Computed values

rock-salt MnO [Fm-3m]; LAK (remark: not the ground state); net magnetic moment μ 2.50 Bohr magnetons per atom
Cu₃Co₃Fe₂ [P4mm, #99]; DFT-LDA; net magnetic moment μ 1.21 Bohr magnetons per atom
cubic BaFeO3 [Pm-3m]; r2SCAN meta-GGA; net magnetic moment μ 0.79 Bohr magnetons per atom; vs lab value: saturation moment per atom 0.7 μB (cubic perovskite, powder, in a saturating field, magnetisation)
Nd2V2O7 [Fd-3m], -3% biaxial strain in the (001) plane; DFT (PBEsol); net magnetic moment μ 0.73 Bohr magnetons per atom
VWHf₂O₈ [C2/m, #12], -1% biaxial strain in the (001) plane; DFT (PBE); net magnetic moment μ 0.25 Bohr magnetons per atom
Ru₂BiLaO₆ [R32, #155], at 7.5 GPa; DFT (PBEsol); net magnetic moment μ 0.20 Bohr magnetons per atom
AlZnMn₂ [P4/mmm, #123], +2.25% shear strain between [110] and [001]; DFT (PBEsol); net magnetic moment μ 1.25 Bohr magnetons per atom
Sr2ZrRuO6 [I4/m], +3.6% uniaxial strain along [100], other dimensions held; AM05; net magnetic moment μ 0.20 Bohr magnetons per atom
VCrO₃ [R3c, #161], +1.5% shear strain between [1-100] and [11-20]; r2SCAN meta-GGA; net magnetic moment μ 0.20 Bohr magnetons per atom
hexagonal Laves phase Fe₂Nb, -4.5% biaxial strain in the (0001) plane; DFT (PBEsol) (remark: doubtful); net magnetic moment μ 0.20 Bohr magnetons per atom
rutile CrO₂ [P4₂/mnm, #136], -2.4% biaxial strain in the (110) plane; DFT (PBEsol); net magnetic moment μ 0.67 Bohr magnetons per atom; vs lab value: unstrained CrO2 (P42/mnm): saturation moment per atom 0.67 μB (approximate)
LaGdBr₆, two-dimensional (2D) nanosheet, on the lattice of GdYBr6; DFT-LDA; net magnetic moment μ 0.88 Bohr magnetons per atom
Cr₂Ni₂SrO₈ [P1, #1]; r2SCAN meta-GGA; net magnetic moment μ 0.46 Bohr magnetons per atom
MnCrLi₄O₆ [C2/c, #15]; r2SCAN meta-GGA; net magnetic moment μ 0.42 Bohr magnetons per atom
V₂NbHfO₈ [P2/m, #10], +4.5% biaxial strain in the (001) plane, other dimensions held; DFT-LDA; net magnetic moment μ 0.25 Bohr magnetons per atom
NiPtFe [P3m1, #156], -2% biaxial strain in the (0001) plane; DFT (PBEsol); net magnetic moment μ 1.24 Bohr magnetons per atom
AgCo₃ [P6̄m2, #187], on the lattice of Co3Pd; DFT-LDA; net magnetic moment μ 1.13 Bohr magnetons per atom
Sn₂AlV₂ [Cmce, #64]; DFT (PBE); net magnetic moment μ 0.00 Bohr magnetons per atom
Sn₂Co₃S₂ [R3̄m, #166], -3% biaxial strain in the (11-20) plane, other dimensions held; DFT-LDA; net magnetic moment μ 0.06 Bohr magnetons per atom; vs lab value: unstrained Sn2Co3S2 (shandite, R-3m): saturation moment per atom 0.13 μB
CrAlNaO₄ [P2₁3, #198]; PBE+U; net magnetic moment μ 0.29 Bohr magnetons per atom
CrIr₃Sr₄O₁₂ [P1̄, #2]; r2SCAN meta-GGA; net magnetic moment μ 0.25 Bohr magnetons per atom
CoCl₂, two-dimensional (2D) nanosheet; RPBE; net magnetic moment μ 1.00 Bohr magnetons per atom
Pt₂CoRh [C2/m, #12], +2% uniaxial strain along [001]; DFT-LDA; net magnetic moment μ 0.65 Bohr magnetons per atom
ZrCoSb [F-43m], on the lattice of ZrCoBi; DFT (PBEsol); net magnetic moment μ 0.00 Bohr magnetons per atom